Computed values

Task: estimate the GGA-PBEsol result for In₆Sb₅N (P31m) (-1.2% isotropic strain within the (0001) plane).
Answer: atomic volume 30 Å³ per atom

Task: estimate the GGA-PBEsol result for Ga₃P₂As (P3m1).
Answer: atomic volume 21 Å³ per atom

In experiments on unstrained KAg3Se2 (C2/m), the volume is 23.98 Å³/atom (diffraction).
Q: What does r²SCAN give for KAg₃Se₂ (C2/m) (+3% isotropic strain within the (010) plane)?
A: The atomic volume is 25 Å³ per atom.

Q: What does vdW-DF-cx give for CoCuSn8 (C222)?
A: The atomic volume is 23 Å³ per atom.

Q: What does GGA-PBEsol give for Co₂NiCu (R3m)?
A: The atomic volume is 11 Å³ per atom.

Experimentally, LiNbO3 (R-3c) has a volume of 10.29 Å³/atom (diffraction).
Task: estimate the GGA-PBEsol result for paraelectric lithium niobate.
Answer: atomic volume 11 Å³ per atom

Task: estimate the DFT-LDA result for 1T-tin disulfide.
Answer: atomic volume 21 Å³ per atom

Q: What does PET-OMAD-S (machine-learned potential) give for InSbS₄ (Cmmm) (at a pressure of 4 GPa)?
A: The atomic volume is 22 Å³ per atom.

Q: What does MACE-MPA-0 (machine-learned potential) give for NaAg₄Bi₂ (R3̄m)?
A: The atomic volume is 24 Å³ per atom.

Q: What does GGA-PBEsol give for GeBi₂S₂Te₂ (Cm)?
A: The atomic volume is 30 Å³ per atom.

Experimentally, AgInS2 (R-3m) has a volume of 19.76 Å³/atom (diffraction).
Task: estimate the GGA-PBE result for AgInS2 (P-4m2) (remark: doubtful: it relaxed to a cell whose proportions differ from the given one's by over 8%).
Answer: atomic volume 25 Å³ per atom

Task: estimate the PBE+U result for GdCo12Cu (Fm-3c).
Answer: atomic volume 13 Å³ per atom

Q: What does DFT-LDA give for Ba2AlTaO6 (Fm-3m) (started as R-3)?
A: The atomic volume is 12 Å³ per atom.

Q: What does GGA-PBE give for In₃Ga₃AlP₇ (R3m)?
A: The atomic volume is 23 Å³ per atom.

Q: What does DFT-LDA give for ordered Zn₀.₅Hg₀.₅I₂ (P4̄m2) (uniaxial [100] strain of -0.8%)?
A: The atomic volume is 36 Å³ per atom.

Q: What does EAM (force field) give for W₂Mo (Fmmm) (uniaxial [100] strain of +1.5%)?
A: The atomic volume is 16 Å³ per atom.

Task: estimate the PET-OMat-S (machine-learned potential) result for Mg7V (I4/mmm) (+1.2% biaxial strain in the (110) plane) (remark: doubtful).
Answer: atomic volume 22 Å³ per atom

Task: estimate the PBE+D3(BJ) result for ordered GaSe₀.₅S₀.₅ (P6̄m2).
Answer: atomic volume 23 Å³ per atom

Q: What does GGA-PBEsol give for ZrTa₄C₅ (R3̄m)?
A: The atomic volume is 11 Å³ per atom.

Task: estimate the SevenNet-l3i5 (machine-learned potential) result for V₂CO (R3̄m).
Answer: atomic volume 10 Å³ per atom

Task: estimate the GGA-PBEsol result for NbMoN₂ (Pmm2).
Answer: atomic volume 10 Å³ per atom

Q: What does rev-vdW-DF2 give for NbWSe₂Te₂ (P3m1) (-1.5% isotropic strain within the (0001) plane)?
A: The atomic volume is 23 Å³ per atom.

Experimentally, Ga2O3 (C2/m) at ambient pressure has a volume of 10.44 Å³/atom (273 K, diffraction).
Q: What does GFN1-xTB (tight binding) give for δ-gallium(III) oxide (at a pressure of 5 GPa)?
A: The atomic volume is 10 Å³ per atom.

Q: What does vdW-DF-C09 give for Mn₃CuAu₂Sn₂ (Amm2) (uniaxial [100] strain of -1%)?
A: The atomic volume is 16 Å³ per atom.

Task: estimate the PBE+U result for NaFeTi₃O₈ (Cm).
Answer: atomic volume 11 Å³ per atom

In experiments on Ag2Se (P212121), the volume is 19.80 Å³/atom (diffraction).
Q: What does r²SCAN give for silver selenide (Ag₂Se) (Cmce) (remark: doubtful: it relaxed to a cell whose proportions differ from the given one's by over 8%)?
A: The atomic volume is 21 Å³ per atom.

Task: estimate the MACE-MPA-0 (machine-learned potential) result for ZrTaC₂ (P4/mmm).
Answer: atomic volume 12 Å³ per atom

Q: What does MACE-MPA-0+D3(BJ) (machine-learned potential) give for GaAlN2 (Cm)?
A: The atomic volume is 11 Å³ per atom.

Task: estimate the PET-OMat-S (machine-learned potential) result for ordered AlP₀.₃₇₅As₀.₆₂₅ (Pm).
Answer: atomic volume 23 Å³ per atom

Task: estimate the GGA-PBE result for TiSiC₂ (Cm) (+0.8% isotropic strain within the (001) plane).
Answer: atomic volume 12 Å³ per atom

Task: estimate the r2SCAN+D3(BJ) result for ordered Sb₂Se₀.₅Te₂.₅ (Cm) (at a pressure of 4 GPa).
Answer: atomic volume 29 Å³ per atom

Q: What does MACE-MPA-0 (machine-learned potential) give for CuAlCr₄S₈ (F4̄3m)?
A: The atomic volume is 18 Å³ per atom.